Simulation summary

| Compound | Symmetry | Case | Functional | Result | experimental value |
|---|---|---|---|---|---|
| 2H-MoTe₂ | P6₃/mmc | under uniaxial strain of +1% in the [112̄0] direction | rev-vdW-DF2 | min. optical phonon freq. at Γ (imag. as negative) 24.63 cm⁻¹; average lattice thermal conductivity at 300 K 15.78 W m-1 K-1; in-plane (⊥ c) lattice thermal conductivity at 300 K 22.54 W m-1 K-1; directionally averaged lattice thermal conductivity at 300 K without isotope scattering 16.78 W m-1 K-1 | unstrained MoTe2 (P63/mmc): thermal conductivity = 2.5 W/(m K) (single crystal, along c, 300 K, TDTR), thermal conductivity = 19 W/(m K) (single crystal, in the basal plane, 300 K, beam-offset TDTR) |
| PtCl3I | C2/m | +1.2% biaxial strain in the (001) plane | rVV10 | min. optical phonon freq. at Γ (imag. as negative) 50.67 cm⁻¹ | - |
| GeSe₂ | R3̄m | - | rVV10 | min. optical phonon freq. at Γ (imag. as negative) 91.57 cm⁻¹ | - |
| TaN | P-62m | -1.6% biaxial strain in the (0001) plane | PET-OMat-S (machine-learned potential) | min. optical phonon freq. at Γ (imag. as negative) 159.1 cm⁻¹ | - |
| CsHgInBr6 | P312 | - | r2SCAN+D3(BJ)-ATM | min. optical phonon freq. at Γ (imag. as negative) 28.25 cm⁻¹; one-third of the trace of the high-frequency dielectric tensor 3.178; long-wavelength index of refraction (isotropic average) 1.783 | - |
| Fe₄Ir | I4/m | under uniaxial strain of +1% in the [110] direction | DFT (r2SCAN) | min. optical phonon freq. at Γ (imag. as negative) 161.5 cm⁻¹ | - |
| PtTe2 | P-3m1 | +1.5% shear strain between [1-100] and [11-20] | DFT (r2SCAN) | min. optical phonon freq. at Γ (imag. as negative) 108.6 cm⁻¹ | - |
| rhombohedral La₂MnNiO₆ | - | - | DFT (PBEsol) | min. optical phonon freq. at Γ (imag. as negative) 49.69 cm⁻¹ | - |
| Ti3Cu4Ga2 | P-62m | - | DFT (PBEsol) | min. optical phonon freq. at Γ (imag. as negative) 94.21 cm⁻¹; phonon-limited basal-plane resistivity at 300 K 89.21 uOhm cm; phonon resistivity ρph parallel to c at T = 300 K 25.99 uOhm cm; e-ph coupling constant 0.289; mean free path of electrons at 300 K 4.680 nm | - |
| Zr₃S₅Te | P3m1 | under uniaxial strain of +3% in the [112̄0] direction | r2SCAN+D3(BJ) | min. optical phonon freq. at Γ (imag. as negative) 21.17 cm⁻¹ | - |
| TiNb₃CN₃ | Pm3̄m | - | SevenNet-l3i5 (machine-learned potential) | min. optical phonon freq. at Γ (imag. as negative) 55.23 cm⁻¹ | - |
| ZrNbRu | I4mm | - | DFT (PBEsol) | min. optical phonon freq. at Γ (imag. as negative) 152.5 cm⁻¹ | - |
| LiAgB₂Se₄ | I4̄ | - | DFT (r2SCAN) | min. optical phonon freq. at Γ (imag. as negative) 57.77 cm⁻¹ | - |
| Al₄As₃Bi | P4̄3m | - | DFT (r2SCAN) | min. optical phonon freq. at Γ (imag. as negative) 74.75 cm⁻¹ | - |
| Ca₃WO₆ | P2₁/c | +0.75% shear deformation between [100] and [010] | DFT (r2SCAN) | min. optical phonon freq. at Γ (imag. as negative) 76.30 cm⁻¹; one-third of the trace of the high-frequency dielectric tensor 4.044; long-wavelength index of refraction (isotropic average) 2.011 | - |
| Ca₂IrZn₆ | P3̄m1 | - | DFT (PBEsol) | min. optical phonon freq. at Γ (imag. as negative) 89.76 cm⁻¹; phonon-limited basal-plane resistivity at 300 K 20.24 uOhm cm; phonon resistivity ρph parallel to c at T = 300 K 17.20 uOhm cm; e-ph coupling constant 0.357; mean free path of electrons at 300 K 8.556 nm | - |